Computed values

According to DFT-r2SCAN, ordered AlSb<sub>0.25</sub>P<sub>0.75</sub> in P-43m has an incompressibility of 79 GPa.

At the DFT-r2SCAN level, NbWCr<sub>2</sub>N<sub>2</sub> in P4/nmm ((100) plane strained biaxially by -0.75%) shows a D(E) averaged from about 0.4 eV below to about 0.4 eV above E<sub>F</sub> of 0.379 states/eV per atom, an elastic strain energy of 2.128 meV/atom and an average in-plane normal stress (+ tensile, − compressive) of -4.228 GPa.

At the DFT (LDA) level, MoSTe in R3m shows a theoretical band gap of 0.32 eV.

According to PBE+U, ordered Rb<sub>0.5</sub>K<sub>0.5</sub>MnF<sub>5</sub> in Pmc2<sub>1</sub> has a lattice parameter a of 5.423 Å, a b lattice parameter of 7.814 Å and a c lattice constant of 10.58 Å.

According to DFT (LDA), TaNbCN in Cm has a N(E<sub>F</sub>) of 0.512 states/eV per atom and a mean carrier speed at the Fermi energy of 3.634 10⁵ m/s.

At the DFT-r2SCAN level, TiMo2ReS8 in P3m1 shows a net magnetization of 0.07 μB per atom.

According to AM05, GeS in R3m (-1.5% biaxial strain in the (0001) plane) has a mean atomic volume of 19.6 Å3/atom. Experiment gives unstrained GeS (Pnma) a volume of 20.48 Å³/atom (diffraction).

According to DFT-PBE, pre-perovskite PbTiO3 in I4/m (+1.5% biaxial strain in the (001) plane, other dimensions held) has a directionally averaged hole effective mass (harmonic mean) of 1.179 m_0, an elastic strain energy of 1.503 meV/atom and an average in-plane normal stress (+ tensile, − compressive) of 1.344 GPa.

According to DFT-HSE06, ordered W<sub>0.5</sub>Mo<sub>0.5</sub>Te<sub>2</sub> in P-6m2 has a theoretical band gap of 1.01 eV.

According to DFT-PBEsol, MnOTe in Imm2 (+2% biaxial strain in the (001) plane) has a net magnetization of 0.00 μB per atom.

At the DFT-PBEsol level, ScSbSeTe<sub>2</sub> in Imm2 (using the AsSbSeTe<sub>2</sub> cell parameters) shows a theoretical band gap of 0.00 eV.

According to AM05, Cd<sub>3</sub>BeS<sub>3</sub>Se in R3m has a theoretical E<sub>g</sub> (direct) of 1.576 eV.